First-principles data

Compound; Space group; System; Functional; Remark; Result; measured
Ti2AlC MAX phase; P63/mmc; -; r²SCAN; -; "G 123 GPa; tensile modulus 289 GPa"; shear modulus = 118 GPa (polycrystal, ultrasonic speeds of sound), Young's modulus = 277 GPa (polycrystal, ultrasonic speeds of sound)
rhombohedral Zr5C3Bi2; R-3m; -; r²SCAN; -; ΔHf -0.8 eV/atom; -
orthorhombic zirconium disilicide(061) slab; Cmcm; -; GGA-PBEsol; -; surface energy 1.7 J/m^2; -
ilmenite-type LiNbO3; R-3; -; r²SCAN; -; "G 41 GPa; tensile modulus 106 GPa"; LiNbO3 (R3c): shear modulus = 68 GPa, Young's modulus = 170 GPa
NdAsO4; I41/a; start: r²SCAN; G0W0@r2SCAN; 4f levels left out; "minimum direct G0W0 band gap (r2SCAN starting point) 7.13 eV; direct QP gap minus fundamental QP gap (G_0W_0 from r2SCAN) 0.00 eV"; -
orthorhombic RbGaO2; Pbca; -; r²SCAN; -; cell volume per atom 16 Å³ per atom; -
orthorhombic MoCo2B4; Immm; -; r²SCAN; -; ΔHf -0.3 eV/atom; -
rhombohedral Y2MnAl3; R-3m; -; r²SCAN; -; magnetic moment 0.6 Bohr magnetons per atom; -
Bi2In4Se9; P21/m; -; r2SCAN+rVV10; -; incompressibility 31 GPa; -
MgHg2Cd2Te5; I-4m2; -; r2SCAN+rVV10; -; "G 13 GPa; tensile modulus 36 GPa"; -
Y5Ni2Bi; I4/mcm; -; r2SCAN+rVV10; -; "elongation of the equilibrium morphology 1; equilibrium morphology flatness 1.15; fractional area of the dominant set of symmetry-equivalent faces on the Wulff polyhedron 18 %; mean specific surface energy of the Wulff polyhedron 1.17 J/m^2; formation energy of a 5 nm nanoparticle -0.257 eV/atom; equilibrium crystal shape (ECS) sphericity Ψ 0.97"; -
rhombohedral Mn3Fe3Si2; R3m; -; r²SCAN; -; ΔHf -0.2 eV/atom; -
Mn2Co3Si; Cmmm; -; r²SCAN; -; incompressibility 210 GPa; -
Zn2Sn2SbP3; C2; (110) surface; r2SCAN+rVV10; may be polar; surface energy 0.8 J/m^2; -
orthorhombic strontium hafnate; Pnma; -; G0W0 with spin-orbit coupling; -; calculated band gap Eg 6.5 eV; SrHfO3 (Pnma): band gap = 6.1 eV (film, spectroscopic ellipsometry)
orthorhombic Ca3Ti2O7; Cmc2_1; -; r²SCAN; -; calculated direct gap Eg^dir 2.95 eV; band gap = 3.94 eV (single crystal, 300 K, optical absorption)
rhombohedral PbBiNi2O6; R3; -; r²SCAN; -; incompressibility 136 GPa; -
Hf2Si; I4/mcm; (101) surface; r²SCAN; -; workfunction 3.4 eV; -
orthorhombic Pt3Sn2; Cmcm; -; r²SCAN; -; cell volume per atom 19 Å³ per atom; -
orthorhombic Ca3Cu4(041) slab; Cmcm; -; r²SCAN; -; surface energy 0.8 J/m^2; -
monoclinic Lu2Zr2O7; C2/m; -; DD-r2SCANH with spin-orbit coupling; -; calculated band gap Eg 7.0 eV; -
monoclinic BiTeO4; Cc; -; r²SCAN; -; "G 40 GPa; tensile modulus 103 GPa"; -
trigonal BaLa8CoSi6O26; P3; -; r2SCAN+U; -; "crystallographic density Dx 5.41 g/cm³; energy above the convex hull of competing phases 9 meV per atom"; -
Fe2Co3Ge; P-3m1; (10-13) surface; r²SCAN; -; surface energy 2.3 J/m^2; -